According to DFT (PBEsol), HgMgTe2 (R3m) has an elastic constant C33 of 59.11 GPa, an elastic constant C44 of 10.55 GPa, a Poisson's ratio (Voigt–Reuss–Hill average) of 0.353, an isotropic aggregate VP of 3.071 km/s, a shear sound speed (polycrystalline) of 1.463 km/s and a Debye temperature ΘD from the average sound velocity of 151.3 K. At the DFT (PBE) level, ordered Sr₀.₅Ca₀.₅O (R3̄m) shows an elastic constant C33 of 180.4 GPa, an elastic constant C44 of 62.30 GPa, a Poisson's ratio (Voigt–Reuss–Hill average) of 0.224, an isotropic aggregate VP of 6.492 km/s, a shear sound speed (polycrystalline) of 3.872 km/s and a Debye temperature ΘD from the average sound velocity of 505.8 K. At the DFT (r2SCAN) level, wurtzite MgO (P63mc) (on the lattice of ZnO) shows an elastic constant C33 of 183.9 GPa, an elastic constant C44 of 54.27 GPa, a Poisson's ratio (Voigt–Reuss–Hill average) of 0.311, an isotropic aggregate VP of 8.395 km/s, a shear sound speed (polycrystalline) of 4.400 km/s and a Debye temperature ΘD from the average sound velocity of 642.3 K. Experimentally, MgO (phase not stated) has a Poisson's ratio of 0.18 (zero pressure). Experimentally, unstrained MgO (Fm-3m) has a Debye temperature of 946 K (calorimetric, low-temperature limit). Experimentally, unstrained MgO (rock salt, Fm-3m) has a longitudinal speed of sound of 9.708 km/s (298 K, Hill average of single-crystal elastic constants, ultrasonic pulse) and a transverse speed of sound of 6.04 km/s (polycrystal). At the r²SCAN+D3(BJ) level, La₂GeBr₂ (R3̄m) shows an elastic constant C33 of 24.56 GPa, an elastic constant C44 of 9.80 GPa and a Poisson's ratio (Voigt–Reuss–Hill average) of 0.249. According to DFT (PBE), Mg2TiSiO6 (R3) has an elastic constant C33 of 282.0 GPa, an elastic constant C44 of 79.85 GPa, a Poisson's ratio (Voigt–Reuss–Hill average) of 0.268, an isotropic aggregate VP of 8.942 km/s, a shear sound speed (polycrystalline) of 5.032 km/s and a Debye temperature ΘD from the average sound velocity of 780.1 K. At the PW91 level, lonsdaleite elemental silicon shows an elastic constant C33 of 206.8 GPa, an elastic constant C44 of 49.29 GPa, a Poisson's ratio (Voigt–Reuss–Hill average) of 0.217, an empirically predicted hardness HV of 9.386 GPa, an isotropic aggregate VP of 8.676 km/s and a shear sound speed (polycrystalline) of 5.218 km/s. In the lab, Si (Fd-3m) shows a Vickers hardness of 12 GPa, a longitudinal speed of sound of 9050 m/s, or 9.05 km/s (average value) and a transverse speed of sound of 5.35 km/s (298 K, isotropic average from elastic moduli). In the lab, Si (diamond cubic, Fd-3m) shows a Poisson's ratio of 0.28 (300 K, (100) orientation). According to DFT (PBEsol), magnesium metagermanate ilmenite has an elastic constant C33 of 288.0 GPa, an elastic constant C44 of 84.34 GPa, a Poisson's ratio (Voigt–Reuss–Hill average) of 0.263, an isotropic aggregate VP of 7.907 km/s, a shear sound speed (polycrystalline) of 4.481 km/s and a Debye temperature ΘD from the average sound velocity of 693.5 K. Experimentally, it has a longitudinal speed of sound of 7.97 km/s (ilmenite structure, polycrystal) and a transverse speed of sound of 4.21 km/s (ilmenite structure, polycrystal). At the DFT-LDA level, BaCu2Se2 (I4/mmm) shows an elastic constant C33 of 114.4 GPa, an elastic constant C44 of 26.91 GPa, a Poisson's ratio (Voigt–Reuss–Hill average) of 0.321, an isotropic aggregate VP of 4.059 km/s, a shear sound speed (polycrystalline) of 2.084 km/s and a Debye temperature ΘD from the average sound velocity of 254.8 K. At the PBE+D3(BJ) level, AsScSeTe2 (R3m) shows an elastic constant C33 of 82.90 GPa, an elastic constant C44 of 46.73 GPa and a Poisson's ratio (Voigt–Reuss–Hill average) of 0.228. At the DFT (PBE) level, Hf₂TiC₃ (I4/mmm) shows an elastic constant C33 of 506.0 GPa, an elastic constant C44 of 163.3 GPa, a direction-averaged ωp of 3.172 eV, a ħω_p,ab of 3.150 eV, a c-axis Drude plasma frequency of 3.217 eV and a direction-averaged resistivity scaling figure of merit (ρ0λ) of 29.48 10⁻¹⁶ Ω m². At the BLYP level, wurtzite aluminum monophosphide (P6₃mc) shows an elastic constant C33 of 164.9 GPa, an elastic constant C44 of 40.84 GPa, a Poisson's ratio (Voigt–Reuss–Hill average) of 0.233, an empirically predicted hardness HV of 7.372 GPa, an isotropic aggregate VP of 7.922 km/s and a shear sound speed (polycrystalline) of 4.675 km/s. Measurements on AlP (zincblende, F-43m) find a Knoop hardness of 500 kgf/mm². At the DFT (PBE) level, ordered Si₀.₅Sn₀.₅ (P3̄m1) shows an elastic constant C33 of 108.8 GPa and an elastic constant C44 of 24.18 GPa. According to DFT (PBEsol), YInGa2O6 (R3) has an elastic constant C33 of 226.9 GPa, an elastic constant C44 of 63.20 GPa, a Poisson's ratio (Voigt–Reuss–Hill average) of 0.332, an isotropic aggregate VP of 6.501 km/s, a shear sound speed (polycrystalline) of 3.259 km/s and a Debye temperature ΘD from the average sound velocity of 481.1 K. According to AM05, ordered Ge₀.₂₅Si₀.₇₅ (P4̄m2) has an elastic constant C33 of 141.7 GPa and an elastic constant C44 of 70.04 GPa. According to DFT (PBEsol), InGa₂P₃ (P6₃mc) has an elastic constant C33 of 169.5 GPa, an elastic constant C44 of 34.85 GPa, a Poisson's ratio (Voigt–Reuss–Hill average) of 0.264, an empirically predicted hardness HV of 6.468 GPa, an isotropic aggregate VP of 5.506 km/s and a shear sound speed (polycrystalline) of 3.118 km/s. According to AM05, Cu2InGaO4 (P-3m1) has an elastic constant C33 of 405.7 GPa, an elastic constant C44 of 23.23 GPa, a Poisson's ratio (Voigt–Reuss–Hill average) of 0.360, an isotropic aggregate VP of 5.626 km/s, a shear sound speed (polycrystalline) of 2.630 km/s and a Debye temperature ΘD from the average sound velocity of 381.4 K. At the RPBE level, S (P3121) (remark: doubtful: it relaxed to a cell whose proportions differ from the given one's by over 8%) shows an elastic constant C33 of 88.89 GPa, an elastic constant C44 of 1.94 GPa and a Poisson's ratio (Voigt–Reuss–Hill average) of 0.269. Experiment gives S (amorphous, glassy) a Poisson's ratio of 0.379 (273 K). According to DFT (PBEsol), BaSrHfSnO₆ (P4₂/mmc) has an elastic constant C33 of 319.0 GPa and an elastic constant C44 of 88.09 GPa. According to DFT (PBEsol), GeSi₂ (I4̄m2) has an elastic constant C33 of 144.2 GPa, an elastic constant C44 of 71.36 GPa, a Poisson's ratio (Voigt–Reuss–Hill average) of 0.220, an empirically predicted hardness HV of 8.902 GPa, an isotropic aggregate VP of 6.927 km/s and a shear sound speed (polycrystalline) of 4.151 km/s. According to DFT (PBE), ordered In₀.₅Al₀.₅As (P3m1) has an elastic constant C33 of 119.8 GPa, an elastic constant C44 of 25.38 GPa, a Poisson's ratio (Voigt–Reuss–Hill average) of 0.271, an empirically predicted hardness HV of 4.640 GPa, an isotropic aggregate VP of 4.618 km/s and a shear sound speed (polycrystalline) of 2.589 km/s. According to DFT (PBE), MgZnTe2 (R3m) has an elastic constant C33 of 62.63 GPa and an elastic constant C44 of 11.29 GPa. According to DFT (r2SCAN), GaSc₂N₃ (I4/mmm) has an elastic constant C33 of 369.0 GPa, an elastic constant C44 of 164.6 GPa, a Poisson's ratio (Voigt–Reuss–Hill average) of 0.218, an isotropic aggregate VP of 8.910 km/s, a shear sound speed (polycrystalline) of 5.349 km/s and a Debye temperature ΘD from the average sound velocity of 794.5 K. According to DFT (PBE), CdMg3S2Se2 (P3m1) (at 8 GPa) has an elastic constant C33 of 101.0 GPa and an elastic constant C44 of 8.59 GPa. According to GFN1-xTB (tight binding), 2H-tungsten(IV) selenide (P6₃/mmc) has an elastic constant C33 of 77.24 GPa, an elastic constant C44 of 17.53 GPa and a Poisson's ratio (Voigt–Reuss–Hill average) of 0.207. In the lab, WSe2 (2H, P63/mmc) shows a C33 of 52.1 GPa (few layers, 300 K, Raman spectroscopy with linear chain analysis) and a C44 of 18.6 GPa (few layers, 300 K, Raman spectroscopy with linear chain analysis).